Computed values

HSE06 run on CaPb₄S₅ [Immm, no. 71], neutral calcium on the lead site (site 2 of 2), periodic cell with 30 atoms finished: calculated widest band gap in the vicinity of the Fermi level = 1.693 eV, calculated HOMO-LUMO gap = 1.693 eV
r2SCAN50 run on TiI₂O₇ [Cmc2₁, no. 36], neutral oxygen vacancy (site 4 of 4), periodic cell with 40 atoms finished: calculated widest band gap in the vicinity of the Fermi level = 6.263 eV, calculated HOMO-LUMO gap = 6.263 eV
HISS run on tetragonal zircon BiVO₄, substitutional bromine impurity at the oxygen site, 1-in-24 replacement finished: calculated widest band gap in the vicinity of the Fermi level = 3.441 eV, calculated HOMO-LUMO gap = 3.441 eV, net magnetic moment of the simulation cell (spin only) = 1 Bohr magnetons, highest spin moment of any atom = 0.735 Bohr magnetons
HSE06 run on Ga3AlN4 [Pmm2], O substituting for N (next to 1 Al and 3 Ga), 1 in 16 finished: calculated widest band gap in the vicinity of the Fermi level = 3.138 eV, calculated HOMO-LUMO gap = 0.000 eV [experiment: Ga3AlN4 (alloy, P63mc): band gap 3.95 eV (film, 106 nm, 300 K, spectroscopic ellipsometry)]
r2SCAN+D3(BJ)-ATM run on Cd₉SnSe₈ [Cm, no. 8], close dopant pair finished: calculated widest band gap in the vicinity of the Fermi level = 0.302 eV, calculated HOMO-LUMO gap = 0.302 eV
WC run on Cd8SeTe7 [R3m] finished: calculated widest band gap in the vicinity of the Fermi level = 0.432 eV, calculated HOMO-LUMO gap = 0.432 eV
GW (G0W0@r2SCAN) run on CdC₄N₂H₄Cl₂ [C2/m, no. 12], substitutional bromine impurity at the chlorine site, 1-in-4 replacement finished: calculated widest band gap in the vicinity of the Fermi level = 5.168 eV, calculated HOMO-LUMO gap = 5.168 eV
rev-vdW-DF2 run on ordered ZnS₀.₅Se₀.₅ [Pmc2₁, no. 26] finished: calculated widest band gap in the vicinity of the Fermi level = 1.409 eV, calculated HOMO-LUMO gap = 1.409 eV
r2SCAN+D3(BJ)-ATM run on CaSnP₂O₈ [C2/m, no. 12], substitutional arsenic impurity at the phosphorus site, 1-in-6 replacement finished: calculated widest band gap in the vicinity of the Fermi level = 4.166 eV, calculated HOMO-LUMO gap = 4.166 eV
HSE06 run on ilmenite-type MgGeO₃, substitutional sulfur impurity at the oxygen site, 4.17% S doping finished: calculated widest band gap in the vicinity of the Fermi level = 4.731 eV, calculated HOMO-LUMO gap = 4.731 eV [experiment: undoped MgGeO3 (Pbca): optical gap 5.68 eV (polycrystal, 295 K, diffuse reflectance)]
HSE03 run on ZnP₂O₄H₄ [Pmma, no. 51], neutral native phosphorus interstitial, periodic cell with 44 atoms (remark: doubtful) finished: calculated widest band gap in the vicinity of the Fermi level = 2.265 eV
r2SCAN0 run on Ca4Bi2O [I4/mmm] finished: calculated widest band gap in the vicinity of the Fermi level = 2.313 eV, calculated HOMO-LUMO gap = 2.313 eV